r2SCAN meta-GGA gives Ti4CN3 in Pm-3m an atomic volume of 9.7 A^3/atom. As measured, MgIn2S4 (Fd-3m) has a volume of 21.80 Å³/atom (diffraction). r2SCAN meta-GGA predicts that MgIn2S4 in Fd-3m has an atomic volume of 22.5 A^3/atom. DFT (PBEsol) predicts that TaWRu3Co3 in P4mm (+1.5% biaxial strain in the (001) plane) has an atomic volume of 13.0 A^3/atom. PET-OMat-S (machine-learned potential) predicts that Ni3WO6 in R3 has an atomic volume of 10.7 A^3/atom. PET-OMat-S (machine-learned potential) gives Zn2PCl in P3m1 an atomic volume of 24.3 A^3/atom. DFT (PBE) predicts that Ti2IrPtSi4 in Pm has an atomic volume of 14.6 A^3/atom. DFT (PBEsol) predicts that ordered Sn0.25Ge0.75O2 in Immm has an atomic volume of 10.1 A^3/atom. Experimentally, Nb (Im-3m) has a volume of 18.07 Å³/atom (diffraction). PW91 predicts that omega-Nb has an atomic volume of 18.5 A^3/atom. DFT (PBEsol) predicts that Mg3FeSi2O8 in Pmc21 (+0.75% axial strain in the [010] direction) has an atomic volume of 10.5 A^3/atom. In experiments on HfN (Fm-3m), the volume is 11.53 Å³/atom (diffraction). PET-OMat-S (machine-learned potential) predicts that zincblende HfN has an atomic volume of 14.8 A^3/atom. r2SCAN meta-GGA predicts that Ti3MoSi4 in Pmmm has an atomic volume of 14.4 A^3/atom. DFT (PBEsol) predicts that MgY2NiCd in Cmmm has an atomic volume of 22.4 A^3/atom.